HgSb₄S₈ (#15), at the r2SCAN+rVV10 geometry; G0W0 and the Wannier-Mott model, for the lowest exciton, which may be dark or indirect (remark: estimated for the indirect exciton, with the direct one at 1.89 eV, and with the binding by the Wannier–Mott model); calculated optical gap 1.73 eV [lab value: band gap = 1.68 eV (powder, diffuse reflectance absorption edge)]
α-CaH₂; DFT-PBEsol; formation energy -0.6 eV/atom [lab value: formation enthalpy = -186.2 kJ/mol (298 K)]
Tl₄CdI₆ (#128); DFT-PBEsol; lattice constant a 9.005 Å; lattice constant c 9.601 Å [lab value: a = 9.231, c = 9.595 Å (293 K, diffraction)]
Mn₂ZnAs₂ (#164); DFT-PBE; formation energy 0.0 eV/atom
tetragonal V₅Si₃; optB88-vdW; volume 13 Å³/atom [lab value: volume = 13.21 Å³/atom (diffraction)]
KV₂O₄(IO₃)₃ (#46); revPBE+D3; formation energy -1.1 eV/atom
FeOCl (#59); vdW-DF-cx; isotropic shear modulus 21.6 GPa; isotropic Young's modulus 52.9 GPa; isotropic Poisson's ratio 0.224; elastic constant C11 126 GPa; elastic constant C12 48.9 GPa; elastic constant C13 9.7 GPa
Sn₂Ta₂O₇ (#227), r2SCAN-optimized structure; DD-r2SCANH with spin-orbit coupling; calculated least direct gap 2.46 eV
layered perovskite Sr₂RuO₄; optB88-vdW; formation energy -2.4 eV/atom
Ti₂GeC MAX phase (#194); revTPSS; longitudinal speed of sound 7.54 km/s; transverse speed of sound 4.54 km/s; Debye temperature 633 K [lab value: Debye temperature = 728 K (211 MAX phase, from elastic constants)]
Eu₃Sb₄S₉ (#62); DFT-PBE; lattice constant a 16.370 Å; lattice constant b 4.049 Å; lattice constant c 24.078 Å [lab value: a = 16.495, b = 4.031, c = 23.843 Å (diffraction, on the paper's own axes)]
monoclinic K₃YF₆; DFT-PBE; volume 20 Å³/atom